{"compound": "Ca5MgSn3", "space_group": "Imm2", "method": "r2SCAN", "E_f [eV per atom]": -0.66}
{"compound": "RbOs2O6", "space_group": "Fd-3m", "experiment": "volume 14.37 Å³/atom (300 K, diffraction)", "method": "r2SCAN", "cell volume per atom [Å³ per atom]": 14.4}
{"compound": "CsAuO2", "space_group": "I4_1/amd", "method": "r2SCAN", "E_f [eV per atom]": -0.86}
{"compound": "Li2MnCl4", "space_group": "Imma", "system": "double counting: following, kelvin: 600", "method": "PBEsol+DMFT at 600 K", "mean persistent Mn moment (DMFT) [μB]": 4.9}
{"compound": "Mn2VO5", "space_group": "P-1", "method": "r2SCAN+U", "E_f [eV per atom]": -2.21}
{"compound": "TiMoF6", "space_group": "P21/c", "method": "r2SCAN", "cell volume per atom [Å³ per atom]": 13.8}
{"compound": "EuBeF4", "space_group": "I4_1/a", "method": "r2SCAN", "calculated density [g cm⁻³]": 5.32, "ΔE vs. competing phases [meV per atom]": 7, "cohesive energy [eV per atom]": 5.42}
{"compound": "Tl3VO4", "space_group": "Ama2", "method": "r2SCAN", "magnetization M [Bohr magnetons per atom]": 0.00}
{"compound": "Sb(NH3)Cl5", "space_group": "Cm", "method": "optB86b-vdW", "cell volume per atom [Å³ per atom]": 23.2}
{"compound": "PbSnS3", "space_group": "C2/m", "experiment": "PbSnS3 (orthorhombic, Pnma): band gap 1.05 eV", "method": "G0W0 with spin-orbit coupling", "calculated band gap [eV]": 1.72}
{"compound": "BaMn2GeAs", "space_group": "P4/mmm", "method": "r2SCAN", "magnetization M [Bohr magnetons per atom]": 0.00}
{"compound": "NaSn2P2", "space_group": "R-3m", "method": "r2SCAN", "calculated density [g cm⁻³]": 4.45, "ΔE vs. competing phases [meV per atom]": -15, "cohesive energy [eV per atom]": 3.16, "DOS at E_F [per eV per atom]": 0.27}
{"compound": "K2Cr(BO3)2", "space_group": "R-3m", "method": "r2SCAN+rVV10", "bulk modulus B_0 [GPa]": 97}
{"compound": "MnB2O4", "space_group": "I-4", "system": "start: HSE06", "method": "G₀W₀@HSE06", "HSE06+G0W0 band gap [eV]": 7.66, "smallest direct QP gap between same-spin bands from one-shot GW on HSE06 [eV]": 8.32, "CBM spin splitting ΔE_CBM (G₀W₀/HSE06) [eV]": 0.00, "splitting between majority- and minority-spin valence band edges in HSE06-based G0W0 [eV]": 0.00}
{"compound": "Ca2ThMn4Si4", "space_group": "I4mm", "method": "r2SCAN", "cell volume per atom [Å³ per atom]": 19.2}
{"compound": "Lu12Ni5Pd2", "space_group": "Imm2", "method": "r2SCAN", "magnetization M [Bohr magnetons per atom]": 0.18}